First-principles data

crystal & symmetry & system & method & remark & result & measured \\
\hline
ScGaAl2N4 & Cmmm & - & HSEsol & - & calculated minimum direct band gap 3.489 eV & - \\
strontium titanium trioxide & P21/m & +1.5% strain applied along the [001] axis & r²SCAN & - & calculated minimum direct band gap 4.614 eV & unstrained SrTiO3 (cubic perovskite, Pm-3m): smallest direct gap = 3.75 eV (Γ-Γ) \\
CuGaGe2O6 & R3 & - & HSEsol+SOC & doubtful & calculated minimum direct band gap 1.433 eV & - \\
SrInS2Cl & C2/m & - & HSE & - & calculated minimum direct band gap 2.896 eV & - \\
In3AlAs4 & R3m & +2.4% strain applied along the [11-20] axis & HSE12s & - & calculated minimum direct band gap 0.760 eV; strain energy per atom 4.221 meV/atom; uniaxial stress (tension positive) 2.078 GPa & - \\
Pb3ZnSe4 & P4/mmm & - & HISS & - & calculated minimum direct band gap 0.681 eV; harmonic mean of the directional hole effective masses 0.125 m_e & - \\
Cd5ZnSe3Te3 & P3m1 & - & DFT-LDA & doubtful: the gap is so narrow that the bands may be crossed or inverted & calculated minimum direct band gap 0.096 eV & - \\
MgTiRhIn & F-43m & on the lattice of MgTiRhAl & GW (G0W0@r2SCAN) & - & calculated minimum direct band gap 1.590 eV & - \\
RbNaAuSb & Ama2 & - & GGA-PBEsol & - & calculated minimum direct band gap 0.774 eV & - \\
K2CdCl2Br2 & I4/mmm & - & GGA-PBEsol & - & calculated minimum direct band gap 3.008 eV & - \\
ZnGa2GeN4 & I-42m & ε_biax = +4.5% in the (001) plane, all other strains zero & HSE & - & calculated minimum direct band gap 2.272 eV & unstrained ZnGa2GeN4 (alloy, P63mc): band gap = 3.02 eV \\
wurtzite InP & P63mc & +1.5% uniaxial strain along [1-100], other dimensions held & r2SCAN0 & - & calculated minimum direct band gap 2.335 eV; strain energy per atom 2.166 meV/atom; uniaxial stress (tension positive) 1.900 GPa & InP (P63mc): band gap = 1.42 eV (nanostructure, 300 K, photoluminescence) \\